Within r2SCAN meta-GGA, orthorhombic CuGeO<sub>3</sub> is found to have a V/N of 12.2 Å3/atom. Experimentally, it has a volume of 11.98 Å³/atom (diffraction).

Within HSE06+D3, rock-salt CaSe (#225) is found to have a TO(Γ) frequency of 199 1/cm. As measured, CaSe (Fm-3m) has a zone-centre TO phonon of 168 cm⁻¹.

δ′-LiAl3 (Pm-3m) was studied in AM05, where its isotropic shear modulus equals 47.4 GPa, its isotropic Young's modulus equals 116 GPa, its isotropic Poisson ratio ν equals 0.223, its elastic constant C<sub>11</sub> equals 139 GPa, its elastic constant C<sub>12</sub> equals 35.1 GPa and its elastic constant C<sub>13</sub> equals 35.1 GPa.

RhPb (#191) was studied in HSE06+D3, where its E<sub>form</sub> equals -0.28 eV per atom. In the lab, it shows a formation enthalpy of -33 kJ/mol, or -0.171 eV/atom (high-temperature direct synthesis calorimetry).